Computed values

HSE predicts that BaTiP$_{2}$O$_{8}$ (space group P-3m1) has a V/N of 14.1 Å³/atom. Experiment gives unstrained Zn2V2O7 (C2/m) a volume of 12.71 Å³/atom (diffraction). GGA-PBEsol gives alpha-zinc pyrovanadate (uniaxial strain ε = -0.5% along [001]) a V/N of 13.2 Å³/atom. PET-MAD-S 1.6 (machine-learned potential) gives SnGe$_{7}$C$_{4}$ (space group P3m1) (uniaxial strain ε = +0.5% along [11-20]) a lowest zone-center optical phonon frequency (negative if imaginary) of 51.35 cm^-1. MS2 gives KNaHgTe$_{2}$ (space group I-4m2) an average electron effective mass of 0.10 m_0.